Benchmark for ScIr3Si7 (R-3c)

Density. Measurements give 8.403 g/cm³ (from lattice constants, X-ray diffraction). Calculations give 8.36 g/cm³ with r2SCAN meta-GGA.

Volume. In the lab it is 14.70 Å³/atom (diffraction). Calculations give 14.78 Å³/atom with r2SCAN meta-GGA.